r2SCAN gives a (100) slab of AuPd<sub>23</sub>Sr<sub>8</sub>O<sub>32</sub> (space group #119) a surface energy γ of 1.89 J m-2.

r²SCAN+rVV10 gives Ca<sub>4</sub>S<sub>3</sub> (space group #166) a crystallographic density D<sub>x</sub> of 2.36 g/cm³, an energy relative to competing phases of 43 meV per atom, an energy of cohesion of 4.67 eV/atom and a density of states at the Fermi level of 0.18 per eV per atom.

r2SCAN predicts that the (112) surface of La3Cu4Ge4 (space group Immm) has a workfunction of 3.52 eV.

r2SCAN gives K2Zn5As4 (space group Cmcm) an enthalpy of formation of -0.45 eV/atom.

r2SCAN gives a (112̄0)-oriented surface of Bi₂CoTb₆ (space group P6̄2m) a surface energy γ of 0.90 J m-2.

HSE06 predicts that BiTa3O9 (space group Pnma) has an enthalpy of formation of -2.61 eV/atom.

r²SCAN+U gives VTi<sub>2</sub>O<sub>5</sub> (space group #15) a crystallographic density D<sub>x</sub> of 4.40 g/cm³ and an energy relative to competing phases of 11 meV per atom.

r²SCAN+rVV10 predicts that Y3Sb2Se (space group Immm) has an incompressibility of 71 GPa.

an estimate of Ce³⁺'s light (PBEsol ΔSCF and a learned potential's force constants) gives tetragonal BaO<sub>2</sub> (space group #139) an estimated Stokes shift of the Ce³⁺ emission of 0.61 eV and an estimated PL linewidth of each Ce(III) doublet component at room temperature of 341 meV.

r²SCAN+rVV10 gives a (110) slab of Cd<sub>3</sub>MgS<sub>4</sub> (space group #215) a depth of the conduction band minimum below the vacuum level in semilocal DFT of 4.40 eV and a semilocal IP of 6.50 eV.

HSE06 gives In<sub>2</sub>Na<sub>2</sub>SiS<sub>6</sub> (space group #9) a calculated smallest direct band-gap energy E<sub>g</sub>,dir of 3.46 eV. Experiment gives In2Na2SiS6 (Cc) a band gap of 3.27 eV (monoclinic).

r2SCAN predicts that NaCaTiTaO6 (space group Pc) has a crystallographic density D<sub>x</sub> of 5.64 g/cm³, an energy relative to competing phases of 12 meV per atom and an energy of cohesion of 6.45 eV/atom.

r2SCAN gives Hf<sub>4</sub>NaN<sub>5</sub> (space group #71) a magnetic moment per atom of 0.00 μ_B/atom.

r²SCAN+rVV10 predicts that a (100) slab of Heusler AlNbRu<sub>2</sub> has a workfunction of 3.70 eV.

r²SCAN+rVV10 gives ZnLi<sub>2</sub>Ge<sub>3</sub> (space group #156) a particle elongation (Gibbs–Wulff construction) of 1, a flatness of the Wulff construction of 1.03, a dominant facet family's share of the equilibrium crystal shape (ECS) area of 27 %, an average surface energy γ<sub>avg</sub> of the Wulff particle of 0.858 J m-2, an E<sub>f</sub> of a 5 nm nanoparticle of -0.107 eV/atom and a particle sphericity from the Wulff construction of 0.96.

DD-r²SCANH with spin-orbit coupling predicts that GaLiGe<sub>2</sub>Se<sub>6</sub> (space group #9) has a calculated E<sub>gap</sub> of 2.72 eV. Experimentally, GaLiGe2Se6 (Fdd2) has a band gap of 2.64 eV.